Within the learned potential PET-OMATPES, at its own relaxed structure and not DFT's, orthorhombic Hf2VNi3 intermetallic (space group Immm, no. 71) is found to have a volume after relaxation with a machine learning potential of 14.69 Å^3/atom, a MLIP formation energy (MLIP-relaxed structures) of -0.330 eV per atom and a MLIP energy above competing phases (MLIP-relaxed structures) of 105 meV atom⁻¹. Within the learned potential PET-MAD, at its own relaxed structure and not DFT's, hexagonal In2W3N6 (indium tungsten nitride) (space group P63/mcm, no. 193) is found to have a volume after relaxation with a machine learning potential of 11.41 Å^3/atom, a MLIP formation energy (MLIP-relaxed structures) of -0.321 eV per atom and a MLIP energy above competing phases (MLIP-relaxed structures) of 39 meV atom⁻¹. Within the learned potential PET-OMATPES, at its own relaxed structure and not DFT's, orthorhombic Ta3Co4B7 (tantalum cobalt boride) (space group Cmcm, no. 63) is found to have a volume after relaxation with a machine learning potential of 9.31 Å^3/atom, a MLIP formation energy (MLIP-relaxed structures) of -0.498 eV per atom and a MLIP energy above competing phases (MLIP-relaxed structures) of 93 meV atom⁻¹. Within the learned potential PET-MAD, at its own relaxed structure and not DFT's, monoclinic Zn3B4Sb5 (space group Pm, no. 6) is found to have a volume after relaxation with a machine learning potential of 19.77 Å^3/atom, a MLIP formation energy (MLIP-relaxed structures) of 0.048 eV per atom and a MLIP energy above competing phases (MLIP-relaxed structures) of 111 meV atom⁻¹. Within the learned potential PET-MAD, at its own relaxed structure and not DFT's, monoclinic Cu3Te (copper telluride) (space group Cm, no. 8) is found to have a volume after relaxation with a machine learning potential of 17.59 Å^3/atom, a MLIP formation energy (MLIP-relaxed structures) of 0.002 eV per atom and a MLIP energy above competing phases (MLIP-relaxed structures) of 56 meV atom⁻¹. HfF4 (space group I41/a) was studied in the learned potential PET-MAD, at its own relaxed structure and not DFT's, where its volume after relaxation with a machine learning potential equals 12.17 Å^3/atom, its MLIP formation energy (MLIP-relaxed structures) equals -4.041 eV per atom and its MLIP energy above competing phases (MLIP-relaxed structures) equals 42 meV atom⁻¹. In the lab, HfF4 (C2/c) shows a volume of 11.89 Å³/atom (diffraction) and a formation enthalpy of -1929 kJ/mol. Within the learned potential PET-MAD, at its own relaxed structure and not DFT's, tetragonal ScWP2 (scandium tungsten phosphide) (space group P4/nmm, no. 129) is found to have a volume after relaxation with a machine learning potential of 20.28 Å^3/atom, a MLIP formation energy (MLIP-relaxed structures) of -0.698 eV per atom and a MLIP energy above competing phases (MLIP-relaxed structures) of 357 meV atom⁻¹. Within the learned potential PET-MAD, at its own relaxed structure and not DFT's, cubic ScGe (scandium germanide) (space group Pm-3m, no. 221) is found to have a volume after relaxation with a machine learning potential of 19.19 Å^3/atom, a MLIP formation energy (MLIP-relaxed structures) of -0.522 eV per atom and a MLIP energy above competing phases (MLIP-relaxed structures) of 379 meV atom⁻¹. Within the learned potential PET-MAD, at its own relaxed structure and not DFT's, tetragonal CaAgBi intermetallic (space group P4/nmm, no. 129) is found to have a volume after relaxation with a machine learning potential of 26.80 Å^3/atom, a MLIP formation energy (MLIP-relaxed structures) of -0.646 eV per atom and a MLIP energy above competing phases (MLIP-relaxed structures) of -21 meV atom⁻¹. hexagonal BaZn intermetallic (space group P63/mmc, no. 194) was studied in the learned potential PET-MAD, at its own relaxed structure and not DFT's, where its volume after relaxation with a machine learning potential equals 34.47 Å^3/atom, its MLIP formation energy (MLIP-relaxed structures) equals -0.199 eV per atom and its MLIP energy above competing phases (MLIP-relaxed structures) equals -10 meV atom⁻¹. tetragonal LuPd2 intermetallic (space group I4/mmm, no. 139) was studied in the learned potential PET-MAD, at its own relaxed structure and not DFT's, where its volume after relaxation with a machine learning potential equals 18.00 Å^3/atom, its MLIP formation energy (MLIP-relaxed structures) equals -0.852 eV per atom and its MLIP energy above competing phases (MLIP-relaxed structures) equals 121 meV atom⁻¹. tetragonal MnGa2 intermetallic (space group P4/mmm, no. 123) was studied in the learned potential PET-OMATPES, at its own relaxed structure and not DFT's, where its volume after relaxation with a machine learning potential equals 16.48 Å^3/atom, its MLIP formation energy (MLIP-relaxed structures) equals -0.213 eV per atom and its MLIP energy above competing phases (MLIP-relaxed structures) equals -1 meV atom⁻¹. Within the learned potential PET-MAD, at its own relaxed structure and not DFT's, orthorhombic RhZn3 intermetallic (space group Pmmn, no. 59) is found to have a volume after relaxation with a machine learning potential of 13.47 Å^3/atom, a MLIP formation energy (MLIP-relaxed structures) of -0.388 eV per atom and a MLIP energy above competing phases (MLIP-relaxed structures) of 13 meV atom⁻¹. BaIr4B4 (space group C2/m) was studied in the learned potential PET-MAD, at its own relaxed structure and not DFT's, where its volume after relaxation with a machine learning potential equals 14.67 Å^3/atom, its MLIP formation energy (MLIP-relaxed structures) equals -0.441 eV per atom and its MLIP energy above competing phases (MLIP-relaxed structures) equals 80 meV atom⁻¹. Within the learned potential PET-MAD, at its own relaxed structure and not DFT's, orthorhombic Ir2Si3 (iridium silicide) (space group Pnma, no. 62) is found to have a volume after relaxation with a machine learning potential of 14.70 Å^3/atom, a MLIP formation energy (MLIP-relaxed structures) of -0.523 eV per atom and a MLIP energy above competing phases (MLIP-relaxed structures) of 155 meV atom⁻¹. orthorhombic La2ZnO4 (lanthanum zinc oxide) (space group Pnma, no. 62) was studied in the learned potential PET-MAD, at its own relaxed structure and not DFT's, where its volume after relaxation with a machine learning potential equals 16.62 Å^3/atom, its MLIP formation energy (MLIP-relaxed structures) equals -3.062 eV per atom and its MLIP energy above competing phases (MLIP-relaxed structures) equals 47 meV atom⁻¹.